First-principles data

Compound, Symmetry, Theory, Bulk elastic modulus [GPa], experiment
Hg3ZnS2Se2, I4/mmm, PET-OMAD-S (machine-learned potential), 73, -
zinc-blende BP, F-43m, DFT (PBE), 161, "bulk modulus = 173 GPa (zinc blende, elastic measurements)"